Compound, Symmetry, System, experimental value, Theory, Remark, Result
lead tantalum niobium oxide (PbTaNb₂O₆), Amm2, -, -, RPBE, doubtful, DOS near EF (about ±0.2 eV) 0.319 states/eV per atom
In2Al2PBi3, Pmm2, -1.2% biaxial strain in the (010) plane, -, DFT-PBEsol, -, unit cell dimension a 4.418 Å; unit-cell edge length b 8.999 Å; cell parameter along the c axis 6.213 Å; volumetric mass density 6.329 g/cm³; average nearest-neighbour interatomic distance 2.609 Å; shortest Bi nearest-neighbour distance 2.715 Å
TaSTe, P-6m2, same cell size and shape as ReSTe, -, PBE+D3(BJ), -, DOS near EF (about ±0.2 eV) 0.942 states/eV per atom
gallium aluminum oxide (GaAlO₃), Cm, -, -, SevenNet-0+D3(BJ) (machine-learned potential), -, formation energy from the elements -2.53 eV atom⁻¹
scandium lead tantalum oxide (ScPb₂TaO₆), P4/mmm, initially P4/mmm, -, DFT-PBEsol, doubtful, hole effective mass mh* harmonically averaged over directions 0.476 m_e
Ti₄CN₃, Pm-3m, 2.5 GPa, -, DFT-PBEsol, -, softest optical mode frequency at q = 0 (negative if unstable) 282.1 cm^-1
Ti₃Se₂O₄, C2, -, -, DFT (LDA), doubtful: it includes the strain energy of another functional's geometry, formation energy from the elements -2.35 eV atom⁻¹
PbSe, -, "sheet, +1.2% biaxial strain in its plane", -, HSE06@PBE, -, calculated band gap 1.67 eV
WO3, Pm-3m, -1% biaxial strain in the (001) plane, "unstrained WO3 (P21/c): smallest direct gap = 3.5 eV (direct optical gap, photoelectrochemical)", DFT-PBE, -, calculated lowest direct band-gap energy E_dir 1.652 eV
Ta5O12, C2, -, -, DFT-PBE, without LO-TO splitting, highest-frequency Γ mode without LO–TO splitting 878 cm^-1
potassium yttrium sulfide (KYS₂), R-3m, "ε_[11-20] = +1.5%, uniaxial", "KYS2 (R-3m): band gap = 4.01 eV (doped, band edge in photoluminescence excitation)", HSE06@PBE, -, calculated band gap 3.41 eV
Fe-Co-Pd compound Fe₂CoPd₂, I4mm, -, -, EAM (force field), -, softest optical mode frequency at q = 0 (negative if unstable) 113.5 cm^-1
tin bismuth telluride (SnBi₂Te₄), -, isolated sheet, -, DFT (r2SCAN), -, average in-plane Young's modulus of the sheet 77.56 N/m
GeBiSbSe₄, -, isolated sheet, -, GLLB-SC, -, calculated band gap 1.48 eV
indium manganese oxide (InMnO₃), P6₃/mmc, NSP calculation, -, LDA+U, -, DOS near EF (about ±0.2 eV) 0.702 states/eV per atom
titanium orthosilicate, P2, +3% equibiaxial strain in (100), -, B3LYP, -, calculated lowest direct band-gap energy E_dir 5.797 eV
bismuth gallium nitride (BiGaN₂), R-3m, -, -, MACE-MPA-0 (machine-learned potential), without LO-TO splitting, highest-frequency Γ mode without LO–TO splitting 435 cm^-1
gallium monotelluride, -, "isolated sheet, both in-plane lattice constants changed by -2%", -, HSE06@PBE, -, E_vac − E_VBM 5.66 eV
ordered Sr₀.₅Ca₀.₅TiO₃, Cmcm, "ε_biax = -2.25% in the (010) plane, all other strains zero", -, DFT-PBEsol, -, average of the two in-plane principal stresses (tension taken as positive) -10.02 GPa
W₂In₂BC, Amm2, -, -, PET-MAD-S 1.6 (machine-learned potential), -, softest optical mode frequency at q = 0 (negative if unstable) 15.68 cm^-1
cubic perovskite strontium cobaltate, Pm-3m, -, "ordered moment = 2.5 μB (cubic perovskite, single crystal, for Co, high-pressure synthesis)", DFT (LDA), -, DOS near EF (about ±0.2 eV) 0.693 states/eV per atom; spin polarization around the Fermi energy -74.86 %; maximum atom-resolved spin moment 1.821 Bohr magnetons
Heusler FeCo₂Ge, Fm-3m, -, -, DFT (r2SCAN), -, Fermi-surface average of vF 9.742 10⁵ m/s; maximum atom-resolved spin moment 3.079 Bohr magnetons
2H-tungsten(IV) sulfide, P6₃/mmc, -, volume = 17.68 Å³/atom (diffraction), r²SCAN+rVV10, -, cell volume per atom 18.1 Å³/atom
ordered Cd₀.₅Zn₀.₅S₀.₇₅Te₀.₂₅, P3m1, -, -, PBE+D3, doubtful, elastic stiffness constant C44 7.87 GPa; ν_VRH 0.395; longitudinal wave velocity of the polycrystalline aggregate 3.901 km/s; polycrystalline shear wave velocity 1.627 km/s; ΘD (elastic) 188.6 K
Ca2CoV2O8, Cmce, -, -, DFT (r2SCAN), -, maximum atom-resolved spin moment 2.670 Bohr magnetons
platinum ruthenium nickel silicide (PtRuNi₂Si₄), Pm, +1.6% equibiaxial strain in (001), -, DFT (r2SCAN), -, DOS near EF (about ±0.2 eV) 0.300 states/eV per atom; energy difference ΔE with respect to the unstrained lattice 6.342 meV/atom; average of the two in-plane principal stresses (tension taken as positive) 4.739 GPa
ordered Cd₀.₅Zn₀.₅S, P3m1, -, -, MACE-MPA-0 (machine-learned potential), -, cell volume per atom 23.1 Å³/atom
MgCd2HgTe4, Cm, -, -, MACE-MPA-0+D3(BJ) (machine-learned potential), without LO-TO splitting, highest-frequency Γ mode without LO–TO splitting 238 cm^-1
hafnium nickel silicide (HfNi₂Si₂), I4/mmm, -0.8% equibiaxial strain in (001), -, DFT-PBE, -, cell volume per atom 13.5 Å³/atom
zirconium tantalum carbide (ZrTa₂C₃), C2/c, -, -, PET-MAD-S 1.6 (machine-learned potential), -, formation energy from the elements -0.85 eV atom⁻¹
ordered Zr₀.₈Ti₀.₂N, R-3m, +1% equibiaxial strain in (0001), -, DFT-PBEsol, -, DOS near EF (about ±0.2 eV) 0.350 states/eV per atom; energy difference ΔE with respect to the unstrained lattice 3.272 meV/atom; average of the two in-plane principal stresses (tension taken as positive) 4.663 GPa
hexagonal diamond Si, P63/mmc, "-2.25% biaxial strain in the (0001) plane, other dimensions held", "unstrained Si (4-layer polytype, P63/mmc): highest zone-centre phonon = 516 cm⁻¹ (powder, Raman at room temperature)", revPBE, without LO-TO splitting, highest-frequency Γ mode without LO–TO splitting 519 cm^-1